Calculated properties

| Compound | Space group | Case | Method | Result | experimental value |
|---|---|---|---|---|---|
| Sr₂TiNbO₆ | I4/m, #87 | uniaxial strain ε = +2% along [100] | r2SCAN | lattice parameter c 7.939 Å; crystal density 5.396 g/cm³; mean nearest-neighbour distance 2.133 Å; shortest bond length from Sr to its first coordination sphere 2.718 Å; maximum first-shell bond length around strontium 2.918 Å; mean transverse normal strain -0.497 % | - |
| hexagonal diamond Si | - | - | MACE-MPA-0 (machine-learned potential) | cell volume per atom 20.6 Å^3/atom | Si (Fd-3m): volume 20.02 Å³/atom (298 K, diffraction) |